With MACE-MPA-0 (machine-learned potential), we obtain for orthorhombic Fe2TiB4 in Immm a volume per atom of 8.1 Å^3/atom.
Calculations on tetragonal MgRb2Br2Cl2 in I4/mmm with HSE06 yield a volume per atom of 31.4 Å^3/atom.
Calculations on cubic V2CaO4 in Fd-3m with MS1 yield a volume per atom of 12.2 Å^3/atom. In the lab, V2CaO4 (Pnma) shows a volume of 10.54 Å³/atom (diffraction).
Calculations on tetragonal PtCoBa2N in P4/mmm with HISS yield a volume per atom of 23.4 Å^3/atom.